Simulation summary

In₂TeP (space group R3̄m, #166) was studied in DFT (PBE), where its density of states within about 0.4 eV of the Fermi energy equals 0.254 states/eV per atom.

Within DFT (PBEsol), NaLi3H8N4 (space group I-4) is found to have a unit-cell edge length a of 4.971 angstrom and a lattice constant c of 11.51 angstrom. Experimentally, it has a = 5.072, c = 11.478 Å (X-ray diffraction).

A neutral H interstitial in NiO (space group R-3m) (28-atom cell) was studied in PBE+U, where its total spin magnetic moment of the cell equals 0.997 μB and its maximum local spin moment equals 1.662 μB.

Within DFT (PBEsol), the neutral v_Sn defect (site 1 of 2) in Sn₃SiO₈ (space group C2/m, #12) (vs. pure elements, 36 atoms/cell) (remark: doubtful: it includes the strain energy of another functional's geometry) is found to have an E_f of 10.1 eV.

Within rev-vdW-DF2, the neutral v_Te defect (next to 3 W) in WMoTe₄ (space group P6̄m2, #187) (24-atom host supercell) is found to have an average outward displacement of the defect's nearest neighbors of -0.191 angstrom and a maximum change in position of a host atom of 0.236 angstrom.

The neutral Nᵢ defect in phenacite-type germanium(IV) nitride (28-atom cell, N-rich growth conditions) was studied in DFT (PBEsol), where its E_f equals 4.1 eV.

Within r2SCAN meta-GGA, the (101̄1) surface of Ga₃Ge₂ (space group R3̄m, #166) (10.5 Å thick) is found to have a calculated band gap of 0.0 eV.

Within PBE0@PBE, a freestanding sheet of ZrSSe (space group P3̄m1, #164) (N = 4 layers) is found to have a CBM depth below vacuum of 4.5 eV.

Within PBE+D3(BJ), C₂Si₃ (space group Cm, #8) is found to have a density of states within about 0.4 eV of the Fermi energy of 0.112 states/eV per atom.

In4Al4P4Sb3As (space group R3m) was studied in DFT (PBE) (remark: doubtful: the gap is so narrow that the bands may be inverted), where its hole effective mass (harmonic mean over directions) equals 0.108 m0.

Within DFT (PBEsol), the Al_Sn defect (4-fold site) in Sn₂Si₃C₂Ge₃ (space group Cm, #8) (1 of 6 replaced) is found to have a unit-cell edge length a of 6.372 angstrom, a unit-cell edge length b of 3.679 angstrom, a lattice constant c of 15.90 angstrom, a d_avg (doped site to nearest atom) of 1.959 angstrom and a relative change in mean atomic volume of -2.416 %.

Within r2SCAN meta-GGA, the Mg_Ti defect in B27 titanium monosilicide (25% Mg substitution) is found to have a density of states within about 0.4 eV of the Fermi energy of 0.503 states/eV per atom.

Within DFT (PBE), CdZn₂O₃ (space group R3, #146) is found to have a cell volume per atom of 14 Å³/atom.

The (100) surface of GeSiO4 (space group Pmn21) (7.0 Å film) was studied in PBE+D3(BJ), where its CBM depth below vacuum equals 5.9 eV.

The (112̄0) surface of Be₃ZnS₂Te₂ (space group R3m, #160) (9.6 Å thick) was studied in r2SCAN meta-GGA, where its surface energy γ equals 0.3 J/m2.

Within DFT-LDA, the (112̄0) surface of InN (indium(III) nitride) (5.3 Å thick) is found to have a surface energy γ of 1.7 J/m2.

The (0001) surface of FeCo₂ (space group P3̄m1, #164) (12.3 Å thick) was studied in DFT-LDA, where its density of states within about 0.2 eV of the Fermi energy equals 1.482 states/eV per atom, its spin polarisation near the Fermi level equals -51.24 % and its maximum local spin moment equals 2.289 μB.

Within r2SCAN+rVV10, NbWS₄ (space group C2/m, #12) (remark: doubtful) is found to have a density of states within about 0.4 eV of the Fermi energy of 0.389 states/eV per atom.

TiO₂ (titania) (space group C2, #5) was studied in DFT (PBEsol), where its calculated largest energy gap near the Fermi level equals 3.634 eV and its calculated E_gap (HOMO-LUMO) equals 3.634 eV. When TiO2 (phase not stated) is measured, the band gap is 3.1 eV (298 K).

Within HSE06@PBE, the (100) surface of CdZn₄SSe₄ (space group Imm2, #44) (6.1 Å thick) is found to have a CBM depth below vacuum of 3.7 eV.

Within GFN1-xTB (tight binding), As substituting for Se in a sheet of NbSe2 (12.5% As) is found to have a density of states within about 0.4 eV of the Fermi energy of 0.856 states/eV per atom.

Within r2SCAN meta-GGA, Cs7KF8 (space group Fm-3m) is found to have a density of 4.442 g/cc, an average nearest-neighbor distance of 2.925 angstrom, a unit-cell edge length a of 11.88 angstrom, an average distance d_avg from Cs to the 6 nearest atoms of 2.989 angstrom and an average distance d_avg from K to the 6 nearest atoms of 2.849 angstrom.

A sheet of CrSiTe3 (space group R-3) (2 layers) was studied in DFT-LDA, where its ionization potential equals 5.2 eV.

nevskite (bismuth monoselenide) was studied in PBE+D3(BJ), where its unit-cell edge length a equals 4.216 angstrom and its lattice constant c equals 22.58 angstrom. In the lab, it shows a = 5.99 Å (298 K).

Within optB88-vdW, HfNbN₂ (space group Pmmn, #59) is found to have a density of states within about 0.2 eV of the Fermi energy of 0.300 states/eV per atom.

Ge₂BiSbTeSe₄ (space group Cm, #8) was studied in DFT (PBE), where its density equals 5.714 g/cc, its average nearest-neighbor distance equals 2.660 angstrom, its unit-cell edge length a equals 13.27 angstrom, its unit-cell edge length b equals 5.868 angstrom, its lattice constant c equals 9.445 angstrom and its conventional unit cell angle β equals 133.4 deg.

The N_C defect (site 4 of 5) in GeC (germanium carbide) (space group P3m1, #156) (1 of 20 replaced) was studied in SevenNet-l3i5 (machine-learned potential), where its ΔE_sub equals -0.9 eV.

A (010) film of CdHg2Te3 (about 14 Å thick ({110} on the underlying cubic axes)) was studied in RPBE, where its ionization potential equals 4.9 eV.

A neutral Ta vacancy (site 1 of 3) in TaNbP2 (space group Cm) (36-atom cell, from the pure elements) was studied in DFT (PBEsol), where its E_f equals 4.7 eV.

Within r2SCAN meta-GGA, the (11-20) surface of HfNbCrN3 (space group P3m1) (4.8 Å film) (remark: doubtful) is found to have a density of states within about 0.2 eV of the Fermi energy of 0.557 states/eV per atom.

Within DFT (PBE), the (101̄0) surface of PdNi₂ (space group P3̄m1, #164) (9.1 Å thick) is found to have an E_vac − EF of 4.8 eV.

Vanadium replacing Nb in TaNbC (space group P3m1, #156) (25% V substitution) was studied in LAK, where its density of states within about 0.4 eV of the Fermi energy equals 0.304 states/eV per atom.